1. NaF2, 2D slab: MS2 (remark: doubtful) WF 6.10 eV
2. MnSiN2 (Pna21), spins ferromagnetic: HSE06 hybrid DFT theoretical band-gap energy 2.94 eV; vs experiment: MnSiN2 (Pna21): band gap 3.5 eV (powder, diffuse reflectance)
3. Ti2IrCu (P21/m), on the lattice of Ti2CoCu: DFT-LDA density of states N(E) averaged over approximately EF ± 0.2 eV 0.791 states/eV per atom
4. HgZnAc2 (#225): r2SCAN meta-GGA VRH Poisson's ratio 0.291, vL (polycrystal) 2.848 km s⁻¹, polycrystalline transverse sound velocity 1.545 km s⁻¹, elastic Debye temperature θD 162.7 K
5. gamma-AlTi: DFT (PBE) formation enthalpy -0.41 eV atom⁻¹; vs experiment: formation enthalpy -72.7 kJ/mol
6. Hf3N2 (#160), +1.5% biaxial (0001) strain at constant perpendicular cell length: DFT (PBEsol) density of states N(E) averaged over approximately EF ± 0.2 eV 0.629 states/eV per atom, total energy per atom referenced to zero strain 9.052 meV/atom, mean in-plane stress (negative in compression) 6.797 GPa
7. TiSi (#65), ε_biax = +1.5% in the (001) plane: r2SCAN meta-GGA min. optical phonon freq. at Γ (imag. as negative) 142.4 cm⁻¹
8. Y2GeSiO7 (Cm), -1.5% biaxial strain in the (010) plane: DFT (PBE) (remark: doubtful) hole effective mass mh* harmonically averaged over directions 3.284 m_0
9. 2H-WSSe: optB88-vdW theoretical band-gap energy 0.84 eV; vs experiment: WSSe (P3m1): optical gap 1.89 eV (film, 1 layer, 4 K, reflectance contrast and photoluminescence)
10. rock salt BaTe: DFT (PBE) VRH Poisson's ratio 0.255, vL (polycrystal) 3.198 km s⁻¹, polycrystalline transverse sound velocity 1.833 km s⁻¹, elastic Debye temperature θD 171.1 K
11. NiMn2Zn (P4/mmm): MACE-MPA-0 (machine-learned potential) formation enthalpy -0.02 eV atom⁻¹
12. Pb2SrCaO6 (#123): SevenNet-l3i5 (machine-learned potential) formation enthalpy -1.53 eV atom⁻¹
13. layered CoLiO2: GW (G0W0@PBE) theoretical band-gap energy 2.06 eV
14. B2 InRh: SevenNet-l3i5 (machine-learned potential) atomic volume 17.1 Å^3/atom; vs experiment: volume 16.32 Å³/atom (diffraction)
15. MgO2 (#166): DFT (PBE) a 3.203 Å, cell length c 10.45 Å, mass per unit volume 3.021 g cm⁻³, average nearest-neighbor distance 1.692 Å, minimum distance from O to its nearest neighbors 1.487 Å, maximum distance from O to its first-shell neighbors 1.487 Å; vs experiment: MgO2 (Pa-3): density 3.3 g/cm³
16. PbLi2Si (#194): r2SCAN meta-GGA (remark: doubtful) density of states N(E) averaged over approximately EF ± 0.2 eV 0.348 states/eV per atom